Computed values

PET-OMat-S (machine-learned potential) gives NaAsTe₂ [R3̄m, rhombohedral] (remark: without LO-TO splitting) a highest Γ-point phonon frequency of 180 cm-1. HSE06 gives Ni₂SrSi₂ [I4/mmm, tetragonal] (remark: without LO-TO splitting) a highest Γ-point phonon frequency of 348 cm-1. HSE06 gives InY₂ [P6₃/mmc, hexagonal] (+2.4% strain along the [11̄00] axis, no transverse cell relaxation) (remark: without LO-TO splitting) a highest Γ-point phonon frequency of 162 cm-1. HSE06 gives Al₂ZnPtBa [I4mm, tetragonal] (remark: without LO-TO splitting) a highest Γ-point phonon frequency of 271 cm-1. GAM gives Al₂GaYN₄ [Pmm2, orthorhombic] (remark: without LO-TO splitting) a highest Γ-point phonon frequency of 670 cm-1. PET-OMAD-S (machine-learned potential) gives HfPtSi [F-43m] (remark: without LO-TO splitting) a highest Γ-point phonon frequency of 266 cm-1. PBEsol predicts that GaInS₂Se [Cm, monoclinic] (+1.5% (001) biaxial strain) (remark: without LO-TO splitting) has a highest Γ-point phonon frequency of 318 cm-1. SOGGA gives As3BN4 [P-43m] (remark: without LO-TO splitting) a highest Γ-point phonon frequency of 780 cm-1. r²SCAN predicts that RuIn3 [P42/mnm] (+2.4% shear strain between [001] and [110]) (remark: without LO-TO splitting) has a highest Γ-point phonon frequency of 246 cm-1. PBEsol gives Au₈TiZr [P4/m, tetragonal] (remark: without LO-TO splitting) a highest Γ-point phonon frequency of 209 cm-1. r²SCAN gives Au₅Pt [C2/m, monoclinic] (4 GPa) (remark: without LO-TO splitting) a highest Γ-point phonon frequency of 165 cm-1. r²SCAN predicts that Rb2Ca2SbBi [P4mm] (remark: without LO-TO splitting) has a highest Γ-point phonon frequency of 194 cm-1. r²SCAN gives InGa3P2As2 [Pm] (on the lattice of InGa3P2Sb2) (remark: without LO-TO splitting) a highest Γ-point phonon frequency of 299 cm-1. r²SCAN predicts that ilmenite-type ZnGeO3 [R-3] (-1.5% biaxial strain in the (11-20) plane) (remark: without LO-TO splitting) has a highest Γ-point phonon frequency of 730 cm-1. SOGGA11 gives Rb2NaAuO [P4/mmm] (remark: without LO-TO splitting) a highest Γ-point phonon frequency of 287 cm-1. HSE06 predicts that InAl4SbAs4 [R3m] (+1% biaxial strain in the (11-20) plane) (remark: without LO-TO splitting) has a highest Γ-point phonon frequency of 375 cm-1. r²SCAN predicts that GaNaSe₂O₈ [C2/m, monoclinic] (remark: without LO-TO splitting) has a highest Γ-point phonon frequency of 992 cm-1. PBEsol gives Pd₂HfAg [P4/mmm, tetragonal] (remark: without LO-TO splitting) a highest Γ-point phonon frequency of 188 cm-1. r²SCAN gives BiYNa₂Te₄ [P2/m, monoclinic] (remark: without LO-TO splitting) a highest Γ-point phonon frequency of 173 cm-1. PBEsol gives AgNaBeSiSe₄ [I4̄, tetragonal] (-2.4% strain along the [110] axis, no transverse cell relaxation) (remark: without LO-TO splitting) a highest Γ-point phonon frequency of 520 cm-1. rVV10 predicts that Au2N2C2SO [Pm] (remark: without LO-TO splitting) has a highest Γ-point phonon frequency of 2166 cm-1. HSE06+D3(BJ) predicts that LuSbI₆ [C2, monoclinic] (+1% (001) biaxial strain) (remark: without LO-TO splitting) has a highest Γ-point phonon frequency of 164 cm-1. LC-ωPBE gives NbBiO₄ [C2/c, monoclinic] (+2% (001) biaxial strain) (remark: without LO-TO splitting) a highest Γ-point phonon frequency of 822 cm-1. Measurements on unstrained NbBiO4 (Pnna) find a highest zone-centre phonon of 894 cm⁻¹ (powder, Raman scattering at room temperature). PET-OMat-S (machine-learned potential) gives Ni2As2O7 [C2/m] (at 15 GPa) (remark: without LO-TO splitting) a highest Γ-point phonon frequency of 1061 cm-1. MACE-MPA-0 (machine-learned potential) gives IrMoSi [Imma, orthorhombic] (remark: without LO-TO splitting) a highest Γ-point phonon frequency of 318 cm-1. PBEsol predicts that NiRu₃Si₂ [P4̄m2, tetragonal] (remark: without LO-TO splitting) has a highest Γ-point phonon frequency of 426 cm-1. PBEsol predicts that V8Pd [I4/mmm] (remark: without LO-TO splitting) has a highest Γ-point phonon frequency of 332 cm-1. PBEsol gives NbGaO₄ [C2/m, monoclinic] (remark: without LO-TO splitting) a highest Γ-point phonon frequency of 904 cm-1. PET-OMat-S (machine-learned potential) predicts that GaAl₂AsBi₂ [P3m1, trigonal] (remark: without LO-TO splitting) has a highest Γ-point phonon frequency of 334 cm-1. PBEsol+D3(BJ) predicts that AgSbF₆ [R3̄, rhombohedral] (remark: without LO-TO splitting) has a highest Γ-point phonon frequency of 585 cm-1. PBEsol predicts that Al₂In₄P₃Sb₃ [P3m1, trigonal] (remark: without LO-TO splitting) has a highest Γ-point phonon frequency of 420 cm-1. r²SCAN predicts that Sr₃NF₃ [Pm3̄m, cubic] (remark: without LO-TO splitting) has a highest Γ-point phonon frequency of 297 cm-1.